Simulation summary

| formula | symmetry | measured | theory | remark | result |
|---|---|---|---|---|---|
| Be4B | P4/nmm | bulk modulus = 132 GPa (ceramic, contains BeO and BeB2 impurities and some porosity) | B3LYP | - | bulk modulus 140 GPa |
| TmPO4 | I4_1/amd | bulk modulus = 144 GPa (zircon, 300 K, high-pressure XRD) | B3LYP | - | bulk modulus 150 GPa |
| YB6 | Pm-3m | a = 4.102 Å (CaB6 type, polycrystal, prepared by borothermal method) | rev-vdW-DF2 | - | lattice constant a 4.087 Å |
| tolbachite (CuCl2) | C2/m | a = 6.904, b = 3.3, c = 6.824 Å (298 K, powder X-ray diffraction, on the paper's own axes) | HSE06 | - | lattice constant a 7.405 Å; lattice constant b 3.303 Å; lattice constant c 7.553 Å; cell angle β 119.74 degrees |
| USi3 | Pm-3m | - | LAK | in its own antiferromagnetic order | magnetic moment 0.00 μB per atom |
| InPS4 | I-4 | volume = 23.87 Å³/atom (diffraction) | HSEsol | - | volume 24.0 Å³ per atom |
| TlAgTe2 | I-4m2 | formation enthalpy = -62.1 kJ/mol, or -0.1609 eV/atom (298 K, EMF) | AM05 | - | formation energy -0.01 eV per atom |
| stage-1 RbC8 | - | - | HSE06+D3 | - | volume 12.9 Å³ per atom |
| Hf3Si2 | P4/mbm | - | AM05 | - | formation energy -0.89 eV per atom |
| dhcp La | - | cohesive energy = 4.491 eV per atom (sublimation energy) | r2SCAN+rVV10 | - | cohesive energy 4.23 eV per atom |
| Th2S3 | Pnma | volume = 23.61 Å³/atom (diffraction) | HSE06 | - | volume 23.2 Å³ per atom |
| Eu | Im-3m | Eu (phase not stated): ordered moment = 5.9 μB (for Eu, 4.2 K, neutron diffraction) | vdW-DF2 | - | spin moment of Eu 7.03 μB |
| danburite (CaSi2B2O8) | - | volume = 10.45 Å³/atom (298 K, diffraction) | r2SCAN0 | - | volume 10.3 Å³ per atom |
| CuSe3Br | Pmna | - | optB88-vdW | - | isotropic shear modulus 11.9 GPa; isotropic Young's modulus 30.5 GPa; isotropic Poisson's ratio 0.282; elastic constant C11 71.8 GPa; elastic constant C12 12.8 GPa; elastic constant C13 22.6 GPa |
| L12 LaPd3 | Pm-3m | volume = 18.85 Å³/atom (diffraction) | vdW-DF-cx | - | volume 18.0 Å³ per atom |
| Na2Ti2Sb2O | I4/mmm | - | r2SCAN, corrected for spin-orbit coupling | - | formation energy -1.25 eV per atom |